First-principles data

ordered Al0.5Ga0.5CuO2 (P-3m1, No. 164), neutral Al vacancy defect, 32-atom simulation cell, with respect to the elemental phases by MACE-MPA-0 (machine-learned potential) => E_form 8.77 eV
CoFe (11-20) surface (P-6m2, No. 187), d_slab = 6.2 Å by GGA-PBE (remark: doubtful) => γ_surf 3.30 J m⁻²
V2Te3 (R-3, No. 148) by revPBE (remark: doubtful: it includes the strain energy of another functional's geometry) => enthalpy of formation -0.34 eV/atom
TiSi (010) surface (Cmmm, No. 65), d_slab = 10.5 Å by PW91 => N(E) within ~0.2 eV of EF 0.718 states/eV per atom
ordered Sn0.5Ge0.5Se (Pmc21, No. 26), neutral Ge antisite on the Sn site, 32-atom simulation cell, with respect to the elemental phases by rVV10 => E_form 0.42 eV
GaP, substitutional Pb impurity at the Ga site, site fraction 1/16 by r²SCAN => net magnetic moment of the simulation cell (spin only) 0.927 μ_B, maximum spin magnetic moment on a single atom 0.092 μ_B
TiGe2O6 (C2), (001) surface, 17.3 Å film by HSEsol => calculated energy band gap 5.40 eV
ordered PtGe0.5Si0.5 (010) surface (P21/m, No. 11), d_slab = 3.7 Å by DFT-LDA => N(E) within ~0.2 eV of EF 0.629 states/eV per atom
BiSbSeTe2 (P21/m, No. 11), atomically thin sheet, 2-layer by r²SCAN+rVV10 => CBM depth below vacuum 4.47 eV
CoNiSi4 (100) surface (C2/m, No. 12), d_slab = 12.3 Å by r²SCAN => vacuum work function 5.01 eV
InGaN2 (I-42d), Pb substituting for Ga, 1 in 8 by mBJ => calculated maximum bandgap in the neighbourhood of the Fermi energy 0.983 eV, calculated E_gap (HOMO-LUMO) 0.000 eV; vs experimental value: In0.5Ga0.5N (alloy, wurtzite, P63mc): band gap = 1.75 eV (film, 295 K, optical absorption)
La2AgCuSi2 (P-6m2, No. 187), substitutional Pb impurity at the Ag site, site fraction 1/4 by PBE+D3 (remark: doubtful: it includes the strain energy of another functional's geometry) => substitution energy 0.15 eV
SnSi2Ge3 (P3m1, No. 156), substitutional Sb impurity at the Sn site, site fraction 1/4 by GGA-PBEsol => a 4.061 Å, unit cell dimension c 9.968 Å, average distance from the impurity site to the 4 nearest atoms 2.633 Å, relative change in volume per atom 0.308 %
CdInGaO4 (Imma), neutral O vacancy (next to 1 Cd, 1 Ga and 2 In), 28-atom cell, from the pure elements by PBE+D3(BJ) (remark: doubtful: it includes the strain energy of another functional's geometry) => E_form 3.53 eV
InAlN2 (P3m1), C substituting for N (next to 3 Al and 1 In), 1 in 18 by r²SCAN => a 3.311 Å, unit cell dimension c 5.480 Å, average distance from the impurity site to the 4 nearest atoms 2.047 Å, relative change in volume per atom 0.596 %
In4As3Sb (Pmm2) by PET-MAD-S 1.6 (machine-learned potential) => enthalpy of formation -0.33 eV/atom
TaNb2Al9 (001) surface (Immm, No. 71), d_slab = 17.2 Å by DFT-LDA => vacuum work function 4.51 eV
Ag6AsPS6 (R3, No. 146) by PET-OMat-S (machine-learned potential) (remark: doubtful: it relaxed to a cell whose proportions differ from the given one's by over 8%) => G_VRH 5.93 GPa, Hill-averaged Young's modulus 16.51 GPa, highest Γ-point phonon frequency of the simulation cell 418.1 cm⁻¹, mixing enthalpy with respect to R3c Ag3AsS3 and R3c Ag3PS3 -0.256 meV per atom, ν (Hill average) 0.391, longitudinal wave speed cL in a polycrystal 2.572 km/s
Ge3Si3N8 (Imm2), neutral Ge vacancy (4-fold site), 28-atom cell, from the pure elements by GGA-PBE (remark: doubtful) => E_form 7.29 eV
ordered PdGe0.5Si0.5 (Cm, No. 8) by DFT-LDA => volume 14.8 A^3/atom
ordered Mg0.5Zn0.5SiN2 (Pc, No. 7) by GGA-PBE => ρ 3.917 g/cm^3, ⟨dNN⟩ 1.832 Å, a 5.053 Å, b 5.292 Å, unit cell dimension c 8.148 Å, conventional unit cell angle β 128.2 deg
TiS (P63/mmc), (10-10) surface, 11.3 Å film by GGA-PBE => N(E) within ~0.2 eV of EF 0.877 states/eV per atom
AlZr (P-6m2, No. 187) by r²SCAN => N(E) within ~0.4 eV of EF 0.959 states/eV per atom
LiAlPI (R3m, No. 160) by WC (remark: doubtful) => N(E) within ~0.2 eV of EF 0.140 states/eV per atom
TaWS4 (P-6m2, No. 187), substitutional Sb impurity at the Ta site, site fraction 1/4 by PBE+D3(BJ) => a 3.267 Å, unit cell dimension c 12.05 Å, average distance from the impurity site to the 6 nearest atoms 2.597 Å, relative change in volume per atom 2.660 %
PtInGa (F-43m, No. 216) by PET-OMat-S (machine-learned potential) => longitudinal wave speed cL in a polycrystal 3.336 km/s, transverse sound velocity vt of the polycrystalline aggregate 1.448 km/s, Debye temperature derived from elastic moduli 177.7 K
ordered Ge2.5Si0.5N4 (I-4, No. 82), neutral N vacancy defect (next to 3 Ge), 28-atom simulation cell, with respect to the elemental phases by DFT-LDA (remark: doubtful: it includes the strain energy of another functional's geometry) => E_form 3.37 eV
PtPdZn2 (110) surface (Pmmm, No. 47), d_slab = 6.6 Å by GGA-PBEsol => γ_surf 1.51 J m⁻²
HfSSe, atomically thin sheet by r²SCAN => CBM depth below vacuum 4.97 eV
Al3NSb2 (P3m1, No. 156) by GGA-PBE (remark: doubtful) => N(E) within ~0.4 eV of EF 0.241 states/eV per atom
Ta2Si (I4/mcm, No. 140), neutral H interstitial, supercell of 24 atoms, under tantalum-rich conditions by PET-MAD-S 1.6 (machine-learned potential) => E_form 0.19 eV
TiSnS3Te (P3m1, No. 156), substitutional P impurity at the S site (site 3 of 3), with 16.7% phosphorus and -0.5% equibiaxial strain parallel to (0001) in the ordered crystal's frame by r²SCAN => N(E) within ~0.4 eV of EF 0.266 states/eV per atom